Calculated properties

We ran optB86b-vdW on auricupride (Cu3Au) and found that its P-wave velocity is 4.23 km s⁻¹, its transverse sound speed cT is 2.00 km s⁻¹ and its characteristic Debye temperature Θ is 280 K. When it is measured, the Debye temperature is 285 K (ordered L1_2, calorimetric).
We ran vdW-DF2 on xenotime terbium phosphate and found that its bulk modulus B0 is 134 GPa.
When half-Heusler LaPdBi is calculated with r2SCAN+D4, the a-axis length is 6.903 Å. Experimentally, it has a = 6.82 Å.
We ran rev-vdW-DF2 on L21 Co2MnSn and found that its a-axis length is 5.947 Å. In the lab, it shows a = 5.984 Å.